Calculated properties

β-bismuth monoiodide (C2/m), +1.5% isotropic strain within the (001) plane by PET-MAD-S 1.6+D3(BJ) (machine-learned potential) -> volume 41.4 Å³/atom; vs experimental value: unstrained BiI (C2/m): volume 39.78 Å³/atom (diffraction)
TaW₇ (C2/m), -2.25% isotropic strain within the (001) plane by PBEsol -> volume 15.5 Å³/atom
Ru (Im-3m) by GFN1-xTB (tight binding) -> volume 15.2 Å³/atom; vs experimental value: Ru (P63/mmc): volume 13.57 Å³/atom (diffraction)
MoCoZn₂ (P4/mmm) by MACE-MPA-0 (machine-learned potential) -> volume 13.7 Å³/atom
PbGe₃ (C2/m) by PET-OMat-S (machine-learned potential) -> volume 28.5 Å³/atom
ordered Sn₀.₅Ge₀.₅ (R3̄m) by PET-MAD-S 1.6 (machine-learned potential) -> volume 29.5 Å³/atom
ordered NiAs₀.₅Sb₀.₅ (P6̄m2), uniaxial strain ∥ [112̄0]: -1.5% by MACE-MPA-0 (machine-learned potential) -> volume 16.1 Å³/atom
Rb₄Pd₃Ni₃S₈ (C2), +2% isotropic strain within the (001) plane by PBE -> volume 25.4 Å³/atom
In₂B₃N₃As₂ (Cm), at a pressure of 5 GPa by PBE -> volume 13.2 Å³/atom
zinc-blende BP (F-43m), -4.5% uniaxial strain along [111] by LDA -> volume 10.9 Å³/atom; vs experimental value: unstrained BP (F-43m): volume 11.77 Å³/atom (diffraction)
TiSO₅ (Pnma) by PBEsol -> volume 13.7 Å³/atom; vs experimental value: volume 12.95 Å³/atom (298 K, diffraction)
Bi₂Sb₂SeTe₅ (Cm), uniaxial strain ∥ [010]: +1.5% by PBE+D3(BJ) -> volume 31.8 Å³/atom
chalcopyrite silver indium selenide by PBEsol -> volume 27.3 Å³/atom; vs experimental value: volume 27.27 Å³/atom (diffraction)
zinc-blende InAs (F-43m) by r2SCAN -> volume 28.4 Å³/atom; vs experimental value: volume 27.79 Å³/atom (diffraction)
ordered CdI₁.₅Cl₀.₅ (R3̄m), +0.8% isotropic strain within the (0001) plane by PBE+D3(BJ) -> volume 33.9 Å³/atom
PtAl₃ (R3̄m) by PBEsol -> volume 15.6 Å³/atom
AlB₄N₅ (R3m), -1% isotropic strain within the (101̄0) plane by PBEsol -> volume 6.6 Å³/atom
Ti5Al2C3 (R-3m), +1.5% biaxial strain in the (0001) plane by PBEsol -> volume 13.2 Å³/atom
C₂SiN₄ (Cc) by PBE -> volume 7.6 Å³/atom
GaLu₃O₆ (Cm) by PBE -> volume 13.8 Å³/atom
YAlGa₂N₄ (I4̄) by PBEsol -> volume 12.5 Å³/atom
MgZn₄S₄Se (R3m), +0.75% isotropic strain within the (101̄0) plane by MACE-MPA-0 (machine-learned potential) -> volume 21.7 Å³/atom
LaSi₂ (lanthanum disilicide) (P4₃32) by PBE -> volume 22.3 Å³/atom
PtCoB₂ (I4̄m2), +1.5% isotropic strain within the (001) plane by PBE -> volume 9.5 Å³/atom